First-principles data

When antifluorite Na2S [Fm-3m] (+1% biaxial strain in the (001) plane) is calculated with GW (G0W0@PBE), the computed smallest direct gap is 4.142 eV.
When AuCsBr3 [I4/mmm, no. 139] (on the lattice of CsAuI3) is calculated with HSE06@PBE, the computed smallest direct gap is 1.852 eV. In the lab, unstrained AuCsBr3 (I4/mmm) shows a band gap of 1.6 eV.
When BN [Fmm2] (+1% biaxial strain in the (010) plane) is calculated with LDA (VWN), the computed smallest direct gap is 4.289 eV. In experiments on BN (hexagonal layered, P63/mmc), the smallest direct gap is 6.36 eV (film, 300 K, photocurrent excitation spectroscopy).
When Al2BAs3 [P3m1] is calculated with BLYP, the computed smallest direct gap is 0.292 eV.
When ordered Si0.5Sn0.5 [P63mc, no. 186] (+0.75% biaxial strain in the (0001) plane) is calculated with PBE0, the computed smallest direct gap is 1.373 eV.
We ran HSE06 hybrid DFT on half-Heusler NiTiSi (at 10 GPa) and found that its computed smallest direct gap is 1.800 eV.
We ran PBE+D3(BJ) on β-cristobalite SiO2 [I-42d] (+1.5% biaxial strain in the (001) plane) and found that its computed smallest direct gap is 6.764 eV. In the lab, unstrained SiO2 (P42/mnm) shows an optical gap of 8.75 eV (single crystal, 290 K, optical absorption threshold).
We ran HSE06@PBE on Al2HgTe4 [I-4, no. 82] and found that its computed smallest direct gap is 1.926 eV.
We ran GFN1-xTB (tight binding) on zincblende SiC (+2.4% uniaxial strain along [110]) and found that its computed smallest direct gap is 3.688 eV. Experimentally, unstrained SiC (3C, F-43m) has a smallest direct gap of 6.0 eV (298 K).
We ran HSE06@PBE on B2NP [I-42d, no. 122] (+1% biaxial strain in the (110) plane) and found that its computed smallest direct gap is 3.313 eV.
When Ga3P2As [P3m1, no. 156] is calculated with r2SCAN+D3(BJ), the computed smallest direct gap is 1.758 eV.
We ran GW (G0W0@PBEsol) on KTaO3 [Pm-3m] (-3.6% biaxial strain in the (001) plane) and found that its computed smallest direct gap is 4.125 eV. Experiment gives unstrained KTaO3 (Pm-3m) a smallest direct gap of 4.35 eV (single crystal, spectroscopic ellipsometry).
We ran DFT-LDA on zinc-blende ZnS [F-43m] (+1.5% uniaxial strain along [001]) and found that its computed smallest direct gap is 2.117 eV. As measured, ZnS (sphalerite, F-43m) has a band gap of 3.8 eV (p-type).
When defect chalcopyrite Ga2CdTe4 (on the lattice of CdIn2Te4) is calculated with r2SCAN+rVV10, the computed smallest direct gap is 1.335 eV.
When LiKTe [P4/nmm, no. 129] (+1% uniaxial strain along [001]) is calculated with vdW-DF-cx, the computed smallest direct gap is 2.534 eV.
We ran WC on InAlP2 [P-4m2] (+1.6% uniaxial strain along [110], other dimensions held) and found that its computed smallest direct gap is 1.549 eV. When In0.5Al0.5P (zincblende random alloy, F-43m) is measured, the smallest direct gap is 2.6 eV (film, low-temperature optical absorption).
We ran PBE+D3(BJ) on zinc-blende LiI [F-43m] and found that its computed smallest direct gap is 4.479 eV. Measurements on LiI (rock salt, Fm-3m) find a band gap of 6.1 eV (mostly low-temperature values).
When defect chalcopyrite Al2HgSe4 is calculated with LAK, the computed smallest direct gap is 2.279 eV.
We ran PBE0@PBE on AgNCO [R3m, no. 160] and found that its computed smallest direct gap is 4.188 eV.
When PdK2C2 [P-3m1, no. 164] (+0.5% uniaxial strain along [0001]) is calculated with DFT (PBEsol), the computed smallest direct gap is 1.379 eV. When unstrained PdK2C2 (P-3m1) is measured, the smallest direct gap is 2.55 eV (powder, diffuse reflectance).
We ran DFT (PBEsol) on InNaSe2 [R-3m, no. 166] (-3.6% biaxial strain in the (0001) plane) and found that its computed smallest direct gap is 1.205 eV.
We ran GW (G0W0@PBE) on B1 MgS and found that its computed smallest direct gap is 5.282 eV.
We ran HSE06@PBE on SrF2 [Fm-3m] (on the lattice of BaF2) and found that its computed smallest direct gap is 8.255 eV.
When 2H-CuInO2 [P63/mmc] (at 2 GPa) is calculated with revTPSS, the computed smallest direct gap is 0.852 eV.
We ran mBJ on ZrO2 [P42/nmc] (+3% uniaxial strain along [110]) and found that its computed smallest direct gap is 4.869 eV. Measurements on ZrO2 (tetragonal, P42/nmc) find a smallest direct gap of 5.87 eV (film, nanostructure, 5 nm layers in Al2O3 nanolaminate, Al2O3 absorption subtracted, optical transmission and reflection).
We ran PBE0@PBE on CaF2 [Fm-3m, no. 225] (+1.5% biaxial strain in the (001) plane) and found that its computed smallest direct gap is 10.35 eV. Experimentally, unstrained CaF2 (fluorite, Fm-3m) has a smallest direct gap of 11.7 eV (single crystal, Γ15-Γ1 interband transition, above exciton peak, reflection spectra).
When perovskite KZnF3 [Pm-3m] (at 3 GPa) is calculated with PW91, the computed smallest direct gap is 5.658 eV.
When YTlSe2 [R-3m, no. 166] is calculated with GLLB-SC, the computed smallest direct gap is 2.979 eV.
When ZnSe [F-43m, no. 216] (on the lattice of ZnS) is calculated with DFT (PBEsol), the computed smallest direct gap is 1.881 eV. In experiments on unstrained ZnSe (wurtzite, P63mc), the band gap is 2.8 eV (0 K, direct).
When O3-NaRhO2 [R-3m] (-3% biaxial strain in the (0001) plane) is calculated with MS2, the computed smallest direct gap is 2.182 eV. In the lab, unstrained NaRhO2 (R-3m) shows a band gap of 1.8 eV (298 K, UV-vis diffuse reflectance).
We ran r2SCAN+D3(BJ) on cubic Ag2O [Pn-3m] and found that its computed smallest direct gap is 0.241 eV. When it is measured, the band gap is 1.2 eV (300 K).
We ran DFT (PBEsol) on PbHgO2 [R-3m] (on the lattice of BaHgO2) and found that its computed smallest direct gap is 2.067 eV.